Computed values

formula  space group  case  method  result  experimental value
SrCaPt3Zn  R3m  -1.5% uniaxial strain along [1-100]  HSE06  density of states within about 0.2 eV of the Fermi level 0.242 states/eV per atom; energy relative to the unstrained cell 2.267 meV/atom; uniaxial stress, positive in tension -2.563 GPa  -
L12 AlNi3  -  -1% uniaxial deformation along [001]  r2SCAN  density of states within about 0.2 eV of the Fermi level 0.557 states/eV per atom; mean Fermi velocity 3.157 10⁵ m/s; spin polarisation near the Fermi level -62.70 %; largest spin moment on one atom 0.350 μB; energy relative to the unstrained cell 0.525 meV/atom; uniaxial stress, positive in tension -1.478 GPa  unstrained AlNi3 (cubic Cu3Au type (L1_2), Pm-3m): ordered moment 0.075 μB (for Ni, magnetisation)
AuSn  P21/m  -  r2SCAN-L  density of states within about 0.2 eV of the Fermi level 0.413 states/eV per atom; mean Fermi velocity 10.10 10⁵ m/s  -
ZrCo2Zn  Fm-3m  -  PBEsol  density of states within about 0.2 eV of the Fermi level 0.347 states/eV per atom; mean Fermi velocity 3.425 10⁵ m/s  -
AgCuMgZr  F-43m, No. 216  constrained to the MgZrAuAg lattice  HSE06  density of states within about 0.2 eV of the Fermi level 0.381 states/eV per atom; mean Fermi velocity 5.595 10⁵ m/s  -
β-SiZr  Cmcm, No. 63  -  WC  density of states within about 0.2 eV of the Fermi level 0.292 states/eV per atom; mean Fermi velocity 4.865 10⁵ m/s  -
Ge2SiC  P-4m2  at 6 GPa  LDA  density of states within about 0.2 eV of the Fermi level 0.061 states/eV per atom  -
BiHfZn  P4/nmm, No. 129  -  LDA  density of states within about 0.2 eV of the Fermi level 0.444 states/eV per atom  -